Simulation summary

1. HfSe15O32 (space group Cm): HSE06+D3 calculated band gap 4.8 eV
2. Fe3PdAs8 (space group P2/m): r2SCAN calculated band gap 0.0 eV
3. CdSnGeAsP (space group P1): HSE06 calculated band gap 0.1 eV
4. Mg2GeSiN4 (space group Pmn21): G0W0 with spin-orbit coupling calculated band gap 4.6 eV
5. CuInTe2 (space group I-42d): HSE06 calculated band gap 1.0 eV; vs observed: band gap 0.95 eV (chalcopyrite, 298 K)
6. bytízite (Cu3SbSe3): r2SCANh calculated band gap 1.4 eV; vs observed: band gap 0.95 eV (powder, 295 K, optical absorption edge)
7. Cu2HgSnTe2Se2 (space group Fmm2): HSE06 calculated band gap 0.2 eV
8. K2Pb2Te3 (space group Pnma): HSE06 calculated band gap 1.6 eV
9. K2Sb4O11 (space group C2/m): an optimally tuned hybrid with spin-orbit coupling calculated band gap 5.0 eV
10. K2O2 (space group Cmce), non-spin-polarized: r2SCAN calculated band gap 3.0 eV
11. Sc7Ru2Te2 (space group Imm2): HSE06 calculated band gap 0.0 eV
12. Cu3Ga3Te4Se2 (space group C2): HSE06 calculated band gap 1.2 eV
13. Cr2TeO6 (space group P42/mnm): r2SCAN calculated band gap 1.7 eV
14. stannite Cu2ZnGeSe4 (space group I-42m): HSE06 calculated band gap 0.9 eV; vs observed: Cu2ZnGeSe4 (tetragonal): band gap 1.63 eV
15. orthorhombic NaTaO3 (space group Pnma): G0W0 with spin-orbit coupling calculated band gap 4.5 eV; vs observed: band gap 4.0 eV (perovskite, powder, diffuse reflectance)
16. Sb(PO4)(OH) (space group P-1): HSE06 calculated band gap 3.5 eV
17. Mg2ZnS3 (space group Cc): HSE06 calculated band gap 4.1 eV
18. Sb4Se3S3 (space group P21/m): DD-RSH-CAM with spin-orbit coupling calculated band gap 1.4 eV; vs observed: Sb4Se3S3 (alloy, Pnma): band gap 1.33 eV (nanostructure, optical absorption)
19. Zr4AlC2 (space group Cmcm): HSE06 calculated band gap 0.0 eV
20. rock-salt MgS (space group Fm-3m): HSE06+D3 calculated band gap 3.9 eV
21. rock-salt LaS (space group Fm-3m), non-spin-polarized: r2SCAN+rVV10 calculated band gap 0.0 eV; vs observed: LaS (Fm-3m): band gap 0 eV (a metal, no gap)
22. Cs24Pr7LuSb16O48 (space group P-3m1): r2SCAN (remark: 4f levels left out) calculated band gap 3.3 eV
23. Na2MgSiO4 (space group Pc): HSE06 calculated band gap 5.6 eV
24. DyPt2In (space group P63/mmc): r2SCAN (remark: 4f levels left out) calculated band gap 0.0 eV